{"compound": "ordered Sn0.5Si2Ge1.5C(1 0 0) slab", "space_group": "Imm2", "system": "3.5 Å thick", "method": "HSE", "theoretical E_g^dir [eV]": 1.939}
{"compound": "ordered In0.5Ga0.5As0.5Sb0.5(11-20) slab", "space_group": "P3m1", "system": "4.3 Å thick", "method": "optB88-vdW", "theoretical E_g^dir [eV]": 1.534}
{"compound": "Pb2SnSSe2", "space_group": "Imm2", "system": "(100) surface, 6.3 Å film", "method": "GGA-PBEsol", "theoretical E_g^dir [eV]": 0.254}
{"compound": "ordered W0.25Mo0.75SeTe", "space_group": "Cm", "system": "sheet, 3L", "method": "rVV10", "theoretical E_g^dir [eV]": 0.229}
{"compound": "Sr2CaO3(10-10) slab", "space_group": "P-3m1", "system": "9.2 Å thick", "method": "HSE", "theoretical E_g^dir [eV]": 2.343}
{"compound": "CdIn4Sb4S", "space_group": "R3m", "method": "HSE", "theoretical E_g^dir [eV]": 0.261}
{"compound": "BaB6 (barium hexaboride)", "space_group": "Pm-3m", "system": "(3 1 1) face, 5.1 Å thick", "method": "r²SCAN", "remark": "doubtful: the gap is so narrow that the bands may be crossed or inverted", "theoretical E_g^dir [eV]": 0.196}
{"compound": "V2SiN2S2(11-20) slab", "space_group": "P-6m2", "system": "7.5 Å thick", "method": "DFT-LDA", "remark": "doubtful: the gap is so narrow that the bands may be crossed or inverted", "theoretical E_g^dir [eV]": 0.061}
{"compound": "SrS3", "space_group": "P-421m", "system": "(100) surface, 6.7 Å film", "method": "GGA-PBEsol", "theoretical E_g^dir [eV]": 1.470}
{"compound": "MgSn3O4", "space_group": "I4mm", "system": "sheet, 1L", "method": "HSEsol", "theoretical E_g^dir [eV]": 1.885}
{"compound": "In4GaNAs4(1 0 0) slab", "space_group": "I-4", "system": "13.6 Å thick", "method": "HSE03", "theoretical E_g^dir [eV]": 1.089}
{"compound": "Al5PAsSb3", "space_group": "Imm2", "system": "(010) surface, 4.2 Å film", "method": "HSE", "theoretical E_g^dir [eV]": 1.746}
{"compound": "BaPbCl4", "space_group": "P4/mmm", "system": "(101) surface, 8.2 Å film", "method": "HSE", "theoretical E_g^dir [eV]": 4.782}
{"compound": "InGaAlP3", "space_group": "Cc", "system": "(010) surface, 17.8 Å film", "method": "HSE", "theoretical E_g^dir [eV]": 2.382}
{"compound": "ordered Mg0.4Cd0.6Te(1 0 0) slab", "space_group": "Imm2", "system": "9.2 Å thick", "method": "GGA-PBEsol", "theoretical E_g^dir [eV]": 1.863, "experimental value": "Mg0.4Cd0.6Te (alloy, F-43m): band gap = 2.35 eV (film, 5 K)"}
{"compound": "Cs5HBr4", "space_group": "I4/mmm", "method": "HISS+SOC", "theoretical E_g^dir [eV]": 4.261, "hole effective mass (harmonic mean over directions) [mₑ]": 2.150}
{"compound": "CuHgInTe3(0 1 0) slab", "space_group": "Cm", "system": "4.4 Å thick", "method": "HSE", "theoretical E_g^dir [eV]": 1.890}
{"compound": "ordered GeSe0.5Te0.5", "space_group": "Pmc2_1", "system": "sheet, 3L", "method": "TASK", "remark": "doubtful: the cells may differ in a second way, such as a distortion that only some of them made, so their differences needn't come from the stated change", "theoretical E_g^dir [eV]": 0.715}
{"compound": "ordered Ga0.2Al0.8N(1 0 0) slab", "space_group": "I-4", "system": "10.4 Å thick", "method": "HSE", "theoretical E_g^dir [eV]": 1.989}
{"compound": "MgAl2Se4", "space_group": "R-3m", "method": "r2SCAN+D3(BJ)", "theoretical E_g^dir [eV]": 1.804}
{"compound": "ordered In0.2Ga0.2Al0.6Sb", "space_group": "Imm2", "method": "GGA-PBEsol", "theoretical E_g^dir [eV]": 0.584}
{"compound": "Ca3InN3(0 0 1) slab", "space_group": "Cmcm", "system": "7.5 Å thick", "method": "HSE", "theoretical E_g^dir [eV]": 1.156}
{"compound": "Sc2AsSb", "space_group": "P4/mmm", "system": "(110) surface, 8.4 Å film", "method": "HISS+SOC", "remark": "doubtful", "theoretical E_g^dir [eV]": 0.322}
{"compound": "Sr2AuN(1 1 0) slab", "space_group": "P2_1/m", "system": "8.9 Å thick", "method": "HSE", "theoretical E_g^dir [eV]": 0.533}